crystal  space group  system  functional  remark  result  measured
TaSn3S7Se  P3m1  Nb substituting for Ta, 1 in 4  optB88-vdW  doubtful: it includes the strain energy of another functional's geometry  ΔE_sub 0.03 eV  -
orthorhombic ScZr2Bi(001) surface  Cmcm  6.4 Å slab  HSE06  doubtful: it includes the strain energy of another functional's geometry  surface energy per unit area 1.43 J/m²  -
AgCd2GaSe4  Cm  (010) surface, 10.4 Å film  HSE03  -  calculated lowest direct bandgap 1.696 eV  bulk AgCd2GaSe4 (Pmn21): band gap 1.7 eV (293 K, optical absorption edge)
cubic NpAl3  Pm-3m  -  LDA  not the ground state  DOS within ~0.4 eV of E_F 1.711 states/eV per atom; spin polarization ratio near the Fermi energy 64.76 %; max. atomic spin moment m_s 3.200 μ_B  ordered moment 1.2 μB (AuCu3 type, for Np, neutron diffraction or Mössbauer)
MnCoGa2  I4/mmm  Sn substituting for Ga, 1 in 16  r²SCAN  doubtful: it relaxed to a cell whose proportions differ from the given one's by over 8%  ΔE_sub 1.09 eV  -
monoclinic Sr3Au2In7  C2/m  -  PBEsol  without LO-TO splitting  highest phonon wavenumber at q = 0 (without LO–TO splitting) 184 1/cm  -
LaTiO3  R-3c  Cl substituting for O, 1 in 18  MS1  doubtful: it includes the strain energy of another functional's geometry  ΔE_sub 4.66 eV  -
CaNi2O5  Pmmn  (100) surface, 7.2 Å film  PBEsol  -  VBM depth below vacuum 5.11 eV  -
rhombohedral CdGaAsS  R3m  Cl_S, sublattice concentration 1/13  HSE06  -  calculated largest E_g near the Fermi energy 1.202 eV; calculated energy gap between occupied and unoccupied states 0.000 eV  -
tetragonal Zr2AsN  P4/mmm  -  LDA  -  DOS within ~0.4 eV of E_F 0.435 states/eV per atom; highest zone-center phonon frequency of the computed cell 372.2 1/cm  -
tetragonal RuRhCoAl3  P4mm  Ga_Al (next to 4 Rh and 4 Ru), sublattice concentration 1/12  PBEsol  -  ΔE_sub 0.69 eV  -
tetragonal NaZn2GaO4  I-42m  -  HSE06  -  electron effective mass 0.29 m_0  -
Ga2SiSe  I-42d  -  r²SCAN  -  volume 23.2 Å^3/atom  -
orthorhombic CuPt7Au  Imm2  -  BEEF-vdW  -  DOS within ~0.4 eV of E_F 1.221 states/eV per atom  -
monoclinic Sb3AsS6  P21/m  Br_S (site 3 of 6), sublattice concentration 1/24  HSE06+D3(BJ)  -  calculated largest E_g near the Fermi energy 0.823 eV; calculated energy gap between occupied and unoccupied states 0.000 eV  -
rhombohedral Ti4Ru(11-20) surface  R-3m  6.6 Å slab  PET-OMat-S (machine-learned potential)  -  surface energy per unit area 1.90 J/m²  -
rhombohedral Mg2YCu2Ge2  R-3m  -  PBEsol  -  DOS within ~0.4 eV of E_F 0.205 states/eV per atom  -
4H-ZnS  -  Pt_Zn (site 1 of 2), sublattice concentration 1/16  HSE06  doubtful: it includes the strain energy of another functional's geometry  ΔE_sub 3.23 eV  -
hexagonal Ca2Cu2AsSb(11-20) surface  P-6m2  4.3 Å slab  HSE06  -  calculated band gap 1.54 eV  -
monoclinic Ta2S5  C2/c  -  PBEsol  -  volume 20.4 Å^3/atom  -
trigonal HfPt3Se6Te2  P3m1  Pt_Te (q = 0) (site 1 of 2), calculated in a cell of 36 atoms  rVV10  -  DOS within ~0.4 eV of E_F 0.271 states/eV per atom  -
triclinic CsTiSeS2(100) surface  P-1  10.8 Å slab  GAM  -  calculated band gap 0.98 eV  -
chalcopyrite InGaSb2  -  Al_In, sublattice concentration 1/8  LDA  -  calculated energy gap between occupied and unoccupied states 0.000 eV  -
monoclinic HfAsO4F  C2/m  V_As (q = 0), calculated in a cell of 28 atoms  PBEsol  -  total spin moment per cell 1 μ_B; max. atomic spin moment m_s 0.534 μ_B  -